{"formula": "In3GaAs4", "sg": "Amm2, orthorhombic", "case": "external pressure of 6 GPa", "xc": "r2SCAN+D4", "computed electronic band gap [eV]": 0.27, "experiment": "In0.75Ga0.25As (alloy, F-43m) at ambient pressure: band gap = 0.57 eV (12 K, band-to-band photoluminescence peak)"}
{"formula": "Zr3SiO8", "sg": "P2/m, monoclinic", "case": "cell parameters taken from Sn3SiO8", "xc": "HSE06@PBE", "computed electronic band gap [eV]": 4.74}
{"formula": "cesium hexafluorotitanate", "sg": "P-3m1, trigonal", "case": "+1.5% (0001) biaxial strain", "xc": "GGA-PBEsol", "computed electronic band gap [eV]": 5.06}
{"formula": "SnO2", "sg": "P42/nmc", "xc": "MS2", "computed electronic band gap [eV]": 0.98, "experiment": "SnO2 (rutile, P42/mnm): band gap = 3.5 eV"}
{"formula": "rock-salt strontium sulfide", "case": "external pressure of 3 GPa", "xc": "GW (G0W0 from PBE)", "computed electronic band gap [eV]": 3.84, "experiment": "SrS (Fm-3m) at ambient pressure: band gap = 4.32 eV (an indirect gap, at an unstated temperature)"}
{"formula": "AlGaMgO4", "sg": "R3m", "xc": "GGA-PBEsol", "computed electronic band gap [eV]": 2.93}
{"formula": "Rb2MnS2", "sg": "Ibam, orthorhombic", "case": "cell parameters taken from Rb2MnSe2", "xc": "GGA-PBEsol", "computed electronic band gap [eV]": 1.16}
{"formula": "Pd3Rh3SbBi5", "sg": "Cm, monoclinic", "case": "+2.4% [010] uniaxial strain, lateral dimensions fixed", "xc": "GGA-PBE", "computed electronic band gap [eV]": 0.00}
{"formula": "alpha-NaFeO2-type potassium bismuth sulfide", "xc": "LDA (VWN)", "computed electronic band gap [eV]": 1.29, "experiment": "band gap = 1.55 eV (powder, diffuse reflectance)"}
{"formula": "MgPb3O4", "sg": "I4mm", "case": "+2.25% biaxial strain in the (001) plane", "xc": "HSEsol", "computed electronic band gap [eV]": 2.94}
{"formula": "yttrium chloride", "sg": "P63/m, hexagonal", "case": "external pressure of 3 GPa", "xc": "r²SCAN", "computed electronic band gap [eV]": 4.67}
{"formula": "TeSe5", "sg": "C2", "case": "+0.5% biaxial strain in the (010) plane", "xc": "GGA-PBEsol", "computed electronic band gap [eV]": 0.24}
{"formula": "HfTaNbN3", "sg": "P21/m", "case": "-2.4% uniaxial strain along [100]", "xc": "GGA-PBEsol", "computed electronic band gap [eV]": 0.00}
{"formula": "Zn2PI", "sg": "R3m", "case": "at 1.5 GPa", "xc": "HSE06@PBE", "computed electronic band gap [eV]": 1.86}
{"formula": "Ta4WVC6", "sg": "P3m1, trigonal", "case": "cell parameters taken from Ta4WZrC6", "xc": "GGA-PBE", "computed electronic band gap [eV]": 0.00}
{"formula": "Pb3S2Se", "sg": "I4/mmm, tetragonal", "case": "+2.4% (001) biaxial strain", "xc": "HSE06@PBE", "computed electronic band gap [eV]": 0.90}